Computed values

1. Cd4ZnSTe4 (R3m), (11-20) surface, 8.9 Å film: PBEsol electron affinity 3.9 eV
2. Pb₃Se₅Sn₂ (Immm), (100)-oriented surface, 8.5 Å film: PBEsol surface energy 0.3 J/m2
3. Ni₃W₄ (Cm), (010)-oriented surface, 6.6 Å film: SOGGA (remark: doubtful: the cell's symmetry or starting geometry may have kept it from a lower structure) work function 4.3 eV
4. AuInZr (P6₃mc): PET-OMAD-S (machine-learned potential) (remark: without LO-TO splitting) top optical phonon 188 cm-1
5. Al₃N₄Sc (Amm2): LDA calculated widest gap near the Fermi level 2.791 eV, calculated gap between filled and empty levels 2.791 eV
6. Sb2Se2Te (R-3m), Pd substituting for Sb, 1 in 14: DD-RSH-CAM (remark: doubtful) net spin moment of the cell 3 μB
7. chalcopyrite ZnSnP2 (I-42d), Er substituting for Sn, 1 in 8: r2SCAN (remark: doubtful) net spin moment of the cell 3.005 μB, largest spin moment on one atom 2.899 μB
8. SrTa₂O₆ (strontium metatantalate) (P4/mmm): HISS calculated widest gap near the Fermi level 4.457 eV, calculated gap between filled and empty levels 4.457 eV; vs measured: SrTa2O6 (orthorhombic, Pnma): band gap 4.4 eV
9. Pb2SSe (I41/amd), (110) surface, 8.5 Å film: HSE06 calculated band gap 1.8 eV; vs measured: bulk PbS0.5Se0.5 (alloy, Fm-3m): band gap 0.33 eV (300 K)
10. ScPS₄ (scandium thiophosphate), free-standing 2D crystal: LDA ionization energy 6.7 eV
11. ScVFe2 (P4/mmm), (110) surface, 10.3 Å film: vdW-DF3-opt2 surface energy 2.3 J/m2
12. CdS₂Sn (P4/mmm): rVV10 density of states within about 0.4 eV of the Fermi level 0.169 states/eV per atom
13. ScHfAg4 (P4/mmm), (110) surface, 9.9 Å film: PBEsol surface energy 1.4 J/m2
14. AgLa₂OP₂ (C2/m): HISS+SOC calculated smallest direct gap 0.853 eV, hole mass (harmonic mean over directions) 0.592 m_e
15. MgSr₅, slab model of the (101̄0) surface, about 12 Å thick ({11-20} on the underlying hexagonal axes), with Cd for the outermost Sr: PBEsol work function 2.5 eV
16. Ir₃Mg₂Zn₆, slab model of the (100) surface, about 9 Å thick (on the ordered crystal's own axes), with In for the outermost Mg: PBEsol density of states within about 0.2 eV of the Fermi level 0.496 states/eV per atom